r2SCAN+rVV10 gives Cs8AuTl6In5 [R-3c] (remark: the magnetic order is undecided) a largest atom-resolved magnetic moment of 0.02 Bohr magnetons, a net magnetization of 0.01 T and an abs((N_↑ − N_↓)/(N_↑ + N_↓)) at EF of 3 %.

HSE06 predicts that Gd3AlTa4O12 [Pm] (remark: the magnetic order is undecided) has a largest atom-resolved magnetic moment of 6.86 Bohr magnetons, a net magnetization of 0.33 T and a ferromagnetic stabilization energy relative to the lowest competing magnetic order of -1 meV per magnetic atom.

r2SCAN+U gives NiCoO3 [P-1] a largest atom-resolved magnetic moment of 1.61 Bohr magnetons, a net magnetization of 0.00 T and a ferromagnetic stabilization energy relative to the lowest competing magnetic order of -19 meV per magnetic atom.

r2SCAN+rVV10 gives Ba6PdTe3 [P-3m1] a largest atom-resolved magnetic moment of 0.08 Bohr magnetons, a net magnetization of 0.00 T, an abs((N_↑ − N_↓)/(N_↑ + N_↓)) at EF of 0.00 % and a ferromagnetic stabilization energy relative to the lowest competing magnetic order of -22 meV per magnetic atom.

r2SCAN predicts that FeNi2 [Cmmm] has a largest atom-resolved magnetic moment of 3.07 Bohr magnetons, a net magnetization of 1.57 T, an abs((N_↑ − N_↓)/(N_↑ + N_↓)) at EF of 65 % and a ferromagnetic stabilization energy relative to the lowest competing magnetic order of 80 meV per magnetic atom. Experimentally, FeNi2 (alloy, Fm-3m) has a saturation moment per atom of 1.444 μB (2 K, SQUID).

r2SCAN predicts that Sc6ReRu7Sn2 [R-3m] (remark: the magnetic order is undecided) has a largest atom-resolved magnetic moment of 0.32 Bohr magnetons, a net magnetization of 0.03 T and an abs((N_↑ − N_↓)/(N_↑ + N_↓)) at EF of 13 %.

r2SCAN+U predicts that Mg2NiO3 [P6_3/mmc] has a largest atom-resolved magnetic moment of 1.67 Bohr magnetons, a net magnetization of 0.00 T and a ferromagnetic stabilization energy relative to the lowest competing magnetic order of -41 meV per magnetic atom.

r2SCAN+U+rVV10 gives scacchite (MnCl2) [R-3m] a largest atom-resolved magnetic moment of 4.50 Bohr magnetons, a net magnetization of 0.00 T and a ferromagnetic stabilization energy relative to the lowest competing magnetic order of -1 meV per magnetic atom.

r2SCAN predicts that Ca3BSb [Pm-3m] has a largest atom-resolved magnetic moment of 0.73 Bohr magnetons, a net magnetization of 0.00 T, an abs((N_↑ − N_↓)/(N_↑ + N_↓)) at EF of 0.00 % and a ferromagnetic stabilization energy relative to the lowest competing magnetic order of -36 meV per magnetic atom.

r2SCAN gives MnCo6As4 [P-6m2] (remark: the magnetic order is undecided) a largest atom-resolved magnetic moment of 4.18 Bohr magnetons, a net magnetization of 0.63 T, an abs((N_↑ − N_↓)/(N_↑ + N_↓)) at EF of 0.00 % and a ferromagnetic stabilization energy relative to the lowest competing magnetic order of 2 meV per magnetic atom.

r2SCAN predicts that MnGeO4 [Pmn2_1] has a largest atom-resolved magnetic moment of 2.42 Bohr magnetons, a net magnetization of 0.00 T and a ferromagnetic stabilization energy relative to the lowest competing magnetic order of -30 meV per magnetic atom.

r2SCAN gives La2Rh2O7 [Fd-3m] a largest atom-resolved magnetic moment of 0.54 Bohr magnetons, a net magnetization of 0.16 T, an abs((N_↑ − N_↓)/(N_↑ + N_↓)) at EF of 99 % and a ferromagnetic stabilization energy relative to the lowest competing magnetic order of 6 meV per magnetic atom.

r2SCAN predicts that Li5Ni2Si2 [P-3m1] (remark: the magnetic order is undecided) has a largest atom-resolved magnetic moment of 0.19 Bohr magnetons, a net magnetization of 0.00 T, an abs((N_↑ − N_↓)/(N_↑ + N_↓)) at EF of 0.00 % and a ferromagnetic stabilization energy relative to the lowest competing magnetic order of -3 meV per magnetic atom.

rev-vdW-DF2 predicts that ScS2 [R3m] has a largest atom-resolved magnetic moment of 0.23 Bohr magnetons, a net magnetization of 0.00 T and a ferromagnetic stabilization energy relative to the lowest competing magnetic order of -10 meV per magnetic atom.

r2SCAN+U predicts that KFeO2 [Pna21] has a largest atom-resolved magnetic moment of 3.68 Bohr magnetons, a net magnetization of 0.00 T and a ferromagnetic stabilization energy relative to the lowest competing magnetic order of -315 meV per magnetic atom. In the lab, KFeO2 (Pbca) shows an ordered moment of 3.91 μB (for Fe).

r2SCAN+U predicts that V2Si2O7 [P-31m] has a largest atom-resolved magnetic moment of 1.48 Bohr magnetons, a net magnetization of 0.00 T and a ferromagnetic stabilization energy relative to the lowest competing magnetic order of -110 meV per magnetic atom.

PBEsol gives K6Ca4Mn10Sn3Sb7 [P4mm] a largest atom-resolved magnetic moment of 3.69 Bohr magnetons, a net magnetization of 0.00 T, an abs((N_↑ − N_↓)/(N_↑ + N_↓)) at EF of 0.00 % and a ferromagnetic stabilization energy relative to the lowest competing magnetic order of -280 meV per magnetic atom.

r2SCAN gives V5NiSi2 [P-4m2] a largest atom-resolved magnetic moment of 0.42 Bohr magnetons, a net magnetization of 0.13 T, an abs((N_↑ − N_↓)/(N_↑ + N_↓)) at EF of 9 % and a ferromagnetic stabilization energy relative to the lowest competing magnetic order of 9.1 meV per magnetic atom.

r2SCAN+U gives Na2VO3 [Cmc21] (remark: the magnetic order is undecided) a largest atom-resolved magnetic moment of 0.73 Bohr magnetons, a net magnetization of 0.16 T and a ferromagnetic stabilization energy relative to the lowest competing magnetic order of 0.0 meV per magnetic atom.

r2SCAN+U+rVV10 gives LiCuO2 [I4_1/amd] a largest atom-resolved magnetic moment of 0.82 Bohr magnetons, a net magnetization of 0.00 T and a ferromagnetic stabilization energy relative to the lowest competing magnetic order of -182 meV per magnetic atom.

r2SCAN+U predicts that La2FeRhO6 [P2_1/c] has a largest atom-resolved magnetic moment of 3.92 Bohr magnetons, a net magnetization of 0.00 T and a ferromagnetic stabilization energy relative to the lowest competing magnetic order of -13 meV per magnetic atom.

r2SCAN+rVV10 gives BaWO3 [Pm-3m] a largest atom-resolved magnetic moment of 0.57 Bohr magnetons, a net magnetization of 0.00 T, an abs((N_↑ − N_↓)/(N_↑ + N_↓)) at EF of 0.00 % and a ferromagnetic stabilization energy relative to the lowest competing magnetic order of -15 meV per magnetic atom.

r2SCAN gives CaFeN [P4_2/mmc] a largest atom-resolved magnetic moment of 2.27 Bohr magnetons, a net magnetization of 0.00 T, an abs((N_↑ − N_↓)/(N_↑ + N_↓)) at EF of 0.00 % and a ferromagnetic stabilization energy relative to the lowest competing magnetic order of -408 meV per magnetic atom.

r2SCAN+U predicts that Sr3LaAgMn2O9 [P321] (remark: the magnetic order is undecided) has a largest atom-resolved magnetic moment of 2.59 Bohr magnetons, a net magnetization of 0.00 T and a ferromagnetic stabilization energy relative to the lowest competing magnetic order of -4 meV per magnetic atom.

r2SCAN predicts that AgPtAl2O4 [P2/m] (remark: the magnetic order is undecided) has a largest atom-resolved magnetic moment of 0.13 Bohr magnetons, a net magnetization of 0.04 T, an abs((N_↑ − N_↓)/(N_↑ + N_↓)) at EF of 7 % and a ferromagnetic stabilization energy relative to the lowest competing magnetic order of 3 meV per magnetic atom.

r2SCAN gives Ce2O2Se [P-3m1] a largest atom-resolved magnetic moment of 0.90 Bohr magnetons, a net magnetization of 0.00 T and a ferromagnetic stabilization energy relative to the lowest competing magnetic order of -4 meV per magnetic atom.

r2SCAN gives Co2AlSi2 [P-4c2] a largest atom-resolved magnetic moment of 0.55 Bohr magnetons, a net magnetization of 0.18 T, an abs((N_↑ − N_↓)/(N_↑ + N_↓)) at EF of 29 % and a ferromagnetic stabilization energy relative to the lowest competing magnetic order of 13 meV per magnetic atom.

r2SCAN predicts that Cs2YBi [Cmcm] (remark: the magnetic order is undecided) has a largest atom-resolved magnetic moment of 0.05 Bohr magnetons, a net magnetization of 0.02 T and an abs((N_↑ − N_↓)/(N_↑ + N_↓)) at EF of 30 %.

r2SCAN predicts that TiTa2O6 [P42/mnm] has a largest atom-resolved magnetic moment of 0.90 Bohr magnetons, a net magnetization of 0.00 T, an abs((N_↑ − N_↓)/(N_↑ + N_↓)) at EF of 0.00 % and a ferromagnetic stabilization energy relative to the lowest competing magnetic order of -33.4 meV per magnetic atom.

r2SCAN gives Dy8CP6 [Fm-3m] (remark: 4f moments left out) a largest atom-resolved magnetic moment of 0.02 Bohr magnetons and an abs((N_↑ − N_↓)/(N_↑ + N_↓)) at EF of 1 %.

r2SCAN+U gives FeGeO3(OH) [Pm] a largest atom-resolved magnetic moment of 3.95 Bohr magnetons, a net magnetization of 0.00 T and a ferromagnetic stabilization energy relative to the lowest competing magnetic order of -25 meV per magnetic atom.

r2SCAN gives CsFe4Se4 [Amm2] a largest atom-resolved magnetic moment of 3.19 Bohr magnetons, a net magnetization of 0.00 T and a ferromagnetic stabilization energy relative to the lowest competing magnetic order of -132 meV per magnetic atom.